DFT results

Within GGA-PBEsol, SrMgAgSn2 (I-4m2) (+3% uniaxial strain along [001]) (remark: without LO-TO splitting) is found to have a maximum zone-center phonon frequency (no LO-TO splitting) of 230 cm⁻¹.
Within SevenNet-l3i5 (machine-learned potential), Ba2Nb2O7 (C2/m) (at 16 GPa) (remark: without LO-TO splitting) is found to have a maximum zone-center phonon frequency (no LO-TO splitting) of 829 cm⁻¹.
BaTiMnBi2O (Pmmm) was studied in GGA-PBEsol (remark: doubtful: it relaxed to a cell whose proportions differ from the given one's by over 8%; without LO-TO splitting), where its maximum zone-center phonon frequency (no LO-TO splitting) equals 460 cm⁻¹.
Within r²SCAN, A-type yttrium(III) oxide (remark: without LO-TO splitting) is found to have a maximum zone-center phonon frequency (no LO-TO splitting) of 504 cm⁻¹. When Y2O3 (Ia-3) is measured, the highest zone-centre phonon is 592 cm⁻¹ (powder, Raman).
weberite-type La3TaO7 was studied in GGA-PBEsol (remark: without LO-TO splitting), where its maximum zone-center phonon frequency (no LO-TO splitting) equals 841 cm⁻¹.
Within GGA-PBEsol, Mg3Hg2ZnTe6 (P3m1) (remark: without LO-TO splitting) is found to have a maximum zone-center phonon frequency (no LO-TO splitting) of 276 cm⁻¹.
Within r²SCAN, Na2YSbTe4 (P2/m) (on the lattice of Na2LaSbTe4) (remark: without LO-TO splitting) is found to have a maximum zone-center phonon frequency (no LO-TO splitting) of 171 cm⁻¹.
Within rVV10, beta-mercury diiodide (remark: without LO-TO splitting) is found to have a maximum zone-center phonon frequency (no LO-TO splitting) of 176 cm⁻¹. Measurements on HgI2 (red, P42/nmc) find a highest zone-centre phonon of 144 cm⁻¹ (single crystal, B1g mode; some weaker modes not observed, Raman).